| compound | space group | system | experiment | theory | remark | ionization energy [eV] |
|---|---|---|---|---|---|---|
| bismuth indate (11-20) surface | R3c, #161 | 11.7 Å film | - | r²SCAN | - | 6.20 |
| platinum disulfide (001) surface | Fd-3m, #227 | 7.5 Å film | - | HISS+SOC | - | 6.32 |
| Y3Sc2InN6 (010) surface | Cmmm, #65 | 7.1 Å film | - | HSE06 | - | 3.86 |
| SrAl2Te4 | P4/nbm | (101) surface, 7.7 Å film | - | PBEsol | - | 5.27 |
| K3F2Br (010) surface | Immm, #71 | 13.1 Å film | - | rev-vdW-DF2 | - | 5.16 |
| Sr2AlGeAs (100) surface | P21/m, #11 | 14.6 Å film | - | HSE06 | - | 3.34 |
| Ge2SSe | P21/c | sheet, 2 layers | Ge2SSe (alloy, Pnma): ionisation energy 5.6 eV (XPS) | TASK | - | 4.92 |
| ordered Ga0.2Al0.8P0.2As0.8 (010) surface | Imm2, #44 | 10.0 Å film | - | PBEsol | - | 5.33 |
| ordered MoS0.5Te1.5 | C2/m, #12 | sheet, 3 layers | - | r²SCAN+rVV10 | doubtful | 5.03 |
| BaCuCrTe3 | P21/m | (010) surface, 6.3 Å film | - | HSE06 | doubtful: the k-points may have missed a band edge, or a crossing of bands | 4.07 |
| In2GaP2As (010) surface | Cm, #8 | 10.2 Å film | - | SCAN+rVV10 | - | 5.29 |
| germanium disulfide (100) surface | Fdd2, #43 | 6.4 Å film | - | BEEF-vdW | - | 5.89 |
| Na2Tl3Br5 | - | (100) film, about 13 Å thick (on the ordered crystal's own axes), with Ag for the outermost Tl | - | r²SCAN | - | 6.94 |
| Li2S | P63/mmc | (11-20) surface, 3.9 Å film | - | LAK | - | 4.98 |
| ordered BaCd0.5Zn0.5OS (11-20) surface | P3m1, #156 | 10.2 Å film | - | HSE06 | - | 5.12 |
| TiVO4 (010) surface | P21/m, #11 | 3.7 Å film | - | HISS | - | 7.62 |
| Na2MgSnSe4 (100) surface | I-4, #82 | 17.2 Å film | - | HISS | - | 6.73 |
| In2Ga4Te3Se3 | Cm | sheet, 2 layers | - | HSE06+D3(BJ) | doubtful | 5.77 |
| LiVSi2O6 | C2/c | (001) surface, 9.9 Å film | - | HSE06 | - | 6.79 |
| BaMgGe (110) surface | P213, #198 | 10.2 Å film | - | HSE12s | - | 2.53 |
| Cs3F2Cl (11-20) surface | P-3m1, #164 | 11.0 Å film | - | PBEsol | - | 5.16 |
| BaTb2PdO5 (101) surface | P4/mbm, #127 | 4.3 Å film | - | PBEsol | - | 3.34 |
| CdHg2Se2Te (100) surface | Cmc21, #36 | 19.8 Å film | - | r²SCAN+D3(BJ)-ATM | - | 5.45 |
| Ca2AgAuAs2 (11-20) surface | P-6m2, #187 | 8.8 Å film | - | PBEsol | - | 4.09 |
| MgSnBi2 | I-42d | (110) surface, 9.5 Å film | - | r²SCAN | - | 4.58 |
| ordered NiSe0.5S1.5 | P-3m1, #164 | sheet, 1 layer | - | HSE06+D3(BJ) | - | 5.80 |
| Hf2SnSe6 | - | sheet | - | PBEsol | - | 5.72 |
| potassium chromium disulfide (10-10) surface | P-3m1, #164 | 12.4 Å film | - | r²SCAN+SOC | - | 4.13 |
| KAuCl2 (100) surface | C2/m, #12 | 12.2 Å film | - | LDA | - | 6.29 |
| LaBiO2Se (010) surface | P21/m, #11 | 4.1 Å film | - | r²SCAN | - | 4.85 |
| Zr2TiGeO8 (100) surface | Imm2, #44 | 9.9 Å film | - | LDA | - | 7.22 |
| HfZr2S3Se3 | - | sheet | - | HSE06 | doubtful | 6.47 |